First-principles data

crystal  symmetry  method  volume per atom [Å^3/atom]  experiment
PbInRu  Imma  PET-OMAD-S (machine-learned potential)  22.0  -
InB3N3P  Amm2  GFN1-xTB (tight binding)  22.4  -
Ce2TeSeCl2  P4mm  DFT (PBEsol)  24.8  -
SnSiO4  P6_3mc  HSE06 hybrid DFT  22.1  -
Cu3Pt  I4/mmm  MACE-MPA-0 (machine-learned potential)  13.0  -
orthorhombic antimony(III) selenide  -  PET-OMat-S+D3(BJ) (machine-learned potential)  26.4  volume 27.09 Å³/atom (diffraction)
CrEuO4  I4_1/amd  r2SCAN meta-GGA  14.3  volume 13.76 Å³/atom (diffraction)
Ni5Si  C2/m  DFT (PBEsol)  10.4  -
HfZrIr4Zn2  I-4m2  r2SCAN meta-GGA  15.6  -
Hg2TeO4  P2/c  r²SCAN+D3(BJ)  18.8  -
BiPd4Sr2Sb  C2/c  DFT (PBEsol)  23.4  -
ZrCaP  P4/nmm  r2SCAN meta-GGA  22.1  -